DFT results

| Formula | Space group | System | Method | Remark | Volume [Å³ per atom] | experiment |
|---|---|---|---|---|---|---|
| cubic CuZn3Au12 | Im-3m | under biaxial strain of +1.2% in the (001) plane | PBEsol | - | 16.4 | - |
| rhombohedral BiHgP | R3m | - | HISS+SOC | doubtful: it relaxed to a cell whose proportions differ from the given one's by over 8% | 30.5 | - |
| triclinic C6H10N4O | P-1 | under 0.5 GPa | HSE06+D3 | - | 9.5 | C6H10N4O (P-1) at ambient pressure: volume = 10.34 Å³/atom (123 K, diffraction) |
| rhombohedral potassium hexabromopalladate (K2PdBr6) | R-3 | - | r²SCAN+D3(BJ) | - | 29.3 | - |
| trigonal Al2In | P-3m1 | - | PET-MAD-S 1.6 (machine-learned potential) | - | 19.2 | - |
| rock salt stannous sulfide | Fm-3m | - | LDA | - | 23.1 | volume = 24.39 Å³/atom (diffraction) |
| monoclinic CdSnMg2Se4 | C2/m | under biaxial strain of +1.5% in the (010) plane | PBEsol | - | 22.8 | - |
| gray arsenic | R-3m | under biaxial strain of +2.4% in the (0001) plane | rev-vdW-DF2 | - | 22.4 | unstrained As (R-3m): volume = 21.33 Å³/atom (78 K, diffraction) |
| orthorhombic Zn2Au3Cu3Ba8 | Fmm2 | Fmm2 ordering, 25% unlike pairs | r2SCAN | - | 34.0 | - |
| rhombohedral RhCsSe2 | R-3m | - | LDA | - | 24.2 | - |
| tetragonal divanadium nitride (V2N) | P4_2/mnm | - | r²SCAN-L | - | 10.7 | - |
| trigonal Sn4S6SeTe | P3m1 | - | r²SCAN+rVV10 | - | 24.6 | - |
| tetragonal MnK2CsO4 | I-42m | - | HSE06 | - | 20.2 | - |
| triclinic C12H12N2Te2 | P-1 | under 4 GPa | rVV10 | - | 9.5 | C12H12N2Te2 (P-1) at ambient pressure: volume = 11.63 Å³/atom (93 K, diffraction) |
| orthorhombic Si3N | Cmmm | under 1.5 GPa | r²SCAN+rVV10 | - | 27.3 | - |
| orthorhombic Sc6Lu2SbAs7 | Imm2 | -2% strain applied along the [010] axis | PBEsol | - | 20.7 | - |
| cubic SnCoMn2 | F-43m | under 15 GPa | PET-OMat-S (machine-learned potential) | - | 12.4 | - |
| hexagonal MoTiP2 | P6_3/mmc | - | LDA | - | 14.2 | - |
| cubic BiHgBaNa | F-43m | under biaxial strain of +1% in the (111) plane | PBEsol | - | 32.7 | - |
| triclinic C4Cl4S3 | P-1 | under 1.5 GPa | HSE06+D3(BJ) | - | 18.7 | C4Cl4S3 (P-1) at ambient pressure: volume = 21.18 Å³/atom (180 K, diffraction) |
| trigonal Pb2SrN2 | P-3m1 | - | HSEsol | - | 20.0 | - |
| cubic Ta2Mg2O7 | Fd-3m | - | vdW-DF2 | - | 12.8 | - |
| orthorhombic NiCu3Pd4Mn | Fmm2 | - | r2SCAN | - | 13.3 | - |
| rhombohedral GaInSc2O6 | R-3 | R-3 ordering, 33% unlike pairs | PBEsol | - | 12.3 | - |
| orthorhombic Ga3Mo2Si | Fdd2 | - | SevenNet-0 (machine-learned potential) | doubtful: it relaxed to a cell whose proportions differ from the given one's by over 8% | 16.1 | - |
| rhombohedral In2ScB2N5 | R3m | - | PBEsol | - | 11.3 | - |
| cubic VCaO3 | Pm-3m | - | SevenNet-l3i5 (machine-learned potential) | - | 11.4 | - |
| monoclinic lead(IV) fluoride (PbF4) | C2/c | - | r²SCAN+D3(BJ) | - | 12.5 | PbF4 (I4/mmm): volume = 14.48 Å³/atom (diffraction) |
| triclinic Zr2HfS5Te | P1 | P1 ordering, 56% unlike pairs | PET-OMat-S+D3(BJ) (machine-learned potential) | - | 23.3 | - |
| orthorhombic Pt2Sr2SiGe5 | Amm2 | - | MACE-MPA-0 (machine-learned potential) | - | 20.7 | - |
| tetragonal Cu3Pt4 | I4/mmm | - | optPBE-vdW | - | 14.3 | - |
| Y4Zn3In | R-3m | - | r2SCAN | - | 23.7 | - |